Calculated properties

Q: What does revPBE give for hexagonal Ba3Sr3Mn2N6 (P-6, No. 174) (ε_biax = +4.5% in the (0001) plane)?
A: The N(E) within ~0.4 eV of E_F is 0.427 states/eV per atom, the spin polarization around the Fermi energy is 62.38 % and the highest spin moment of any atom is 1.193 μ_B.

Task: estimate the MACE-MPA-0 (machine-learned potential) result for tetragonal CuAgCl2 (P-4m2, No. 115).
Answer: minimum optical phonon frequency ω_min at the Γ point (imaginary modes negative) 35.93 cm^-1

Task: estimate the LDA result for YGaTl (P-62m).
Answer: atomic volume 22.2 Å^3/atom

Task: estimate the PBE result for monoclinic Li4SiCS6 (C2, No. 5).
Answer: formation energy per atom -0.81 eV atom⁻¹

Task: estimate the MACE-MPA-0 (machine-learned potential) result for SnSi3O8 (C2/m).
Answer: atomic volume 9.1 Å^3/atom

Q: What does PBE give for orthorhombic PZT 50/50 (Amm2, No. 38) (remark: doubtful: it includes the strain energy of another functional's geometry)?
A: The formation energy per atom is -2.38 eV atom⁻¹.

Q: What does PBEsol give for hexagonal lithium metaaluminate (P6_3/mmc, No. 194)?
A: The minimum optical phonon frequency ω_min at the Γ point (imaginary modes negative) is -240.0 cm^-1, the ε_∞ (isotropic average) is 3.057, the mean long-wavelength refractive index is 1.748 and the Δn (n_e − n_o) is -0.084.
When LiAlO2 (orthorhombic, Pna21) is measured, the refractive index is 1.615 (at 589 nm, greatest principal value).

Q: What does HSE06 give for a two-dimensional (2D) nanosheet of AsSbS3 (remark: doubtful)?
A: The E_vac − E_CBM is 4.83 eV.

Q: What does SCAN give for TiAg3Al8 (C222)?
A: The N(E) within ~0.4 eV of E_F is 0.407 states/eV per atom.

Q: What does MACE-MPA-0 (machine-learned potential) give for trigonal NbMo7N8 (P3m1, No. 156)?
A: The bulk modulus B_0 is 366 GPa.

Q: What does HSE06 give for rhombohedral lead metastannate (R32, No. 155)?
A: The calculated electronic band gap is 2.48 eV.
In experiments on PbSnO3 (Fd-3m), the band gap is 2.8 eV (powder, UV-vis diffuse reflectance).

Q: What does SCAN give for B2 MgAg (Pm-3m) (at 12 GPa)?
A: The N(E) within ~0.2 eV of E_F is 0.246 states/eV per atom and the mean magnitude of the group velocity on the Fermi surface is 13.76 10⁵ m/s.